{"compound": "TiRhCuAl", "space_group": "F-43m", "system": "Si substituting for Al, 1 in 8", "method": "OFR2", "remark": "doubtful: it includes the strain energy of another functional's geometry", "substitution energy E_sub [eV]": 0.29}
{"compound": "Ba₂SnTeS₆", "space_group": "Pmn2₁, No. 31", "method": "PET-OMat-S (machine-learned potential)", "largest normal-mode wavenumber at the simulation cell's Brillouin-zone center [cm⁻¹]": 319.2, "enthalpy of mixing ΔH_mix from the Pnma end members BaTeS₃ and BaSnS₃ [meV/atom]": 37.28}
{"compound": "cubic inverse perovskite Ca₃SiO", "system": "point defect P_Si, 1 in 7", "method": "r2SCAN+D3(BJ)-ATM", "calculated max. energy gap near EF [eV]": 0.272, "calculated ε(lowest unoccupied) − ε(highest occupied) [eV]": 0.000, "measured": "undoped Ca3SiO (Pnma): band gap 0.87 eV (powder, diffuse reflectance)"}
{"compound": "sodium gallium arsenide (NaGaAs)", "space_group": "C2/m, No. 12", "method": "vdW-DF-C09", "remark": "doubtful: it includes the strain energy of another functional's geometry", "enthalpy of formation [eV/atom]": -0.40}
{"compound": "Co-Cu-Al compound CoCu₇Al₂", "space_group": "Pm, No. 6", "method": "vdW-DF", "remark": "doubtful: it includes the strain energy of another functional's geometry", "enthalpy of mixing ΔH_mix from the R3̄m end members Cu₄Al and Co₄Al [meV/atom]": 18.41}
{"compound": "GaAl₂As₂Sb", "space_group": "Imm2, No. 44", "system": "(010)-oriented surface, 6.2 Å film", "method": "HSE06", "ionization potential [eV]": 5.04}
{"compound": "HgZn₂S₂Se", "space_group": "R3m, No. 160", "system": "(112̄0)-oriented surface, 9.8 Å film", "method": "LDA", "electron affinity (EA) [eV]": 4.64}
{"compound": "Ta-Au compound Ta₃Au₂", "space_group": "I4/mmm, No. 139", "system": "(001)-oriented surface, 7.6 Å film", "method": "HSE03", "D(E) averaged from about 0.2 eV below to about 0.2 eV above EF [states/eV per atom]": 0.897}
{"compound": "HgTeCl", "space_group": "P1̄, No. 2", "system": "two-dimensional structure, 4 layers", "method": "HSE06+D3", "energy of cleavage [J/m²]": 0.31}
{"compound": "La-Ag-Au compound La₆AgAu₃", "space_group": "Amm2, No. 38", "method": "MACE-MPA-0 (machine-learned potential)", "V/N [Å³/atom]": 29.2}
{"compound": "Ti-Nb-W-Al compound TiNbWAl₅", "space_group": "P4/mmm, No. 123", "system": "point defect Ga_Al (next to 6 Al, 2 Nb, 2 Ti and 2 W), 1 in 20", "method": "r2SCAN+SOC", "substitution energy E_sub [eV]": 0.17}
{"compound": "PbCO₂Cl", "space_group": "C2/m, No. 12", "system": "point defect Te_Cl, 1 in 8", "method": "HSE06", "calculated max. energy gap near EF [eV]": 2.011, "calculated ε(lowest unoccupied) − ε(highest occupied) [eV]": 1.256, "M_tot per cell [Bohr magnetons]": 1, "largest local spin magnetic moment μ_spin [Bohr magnetons]": 0.642}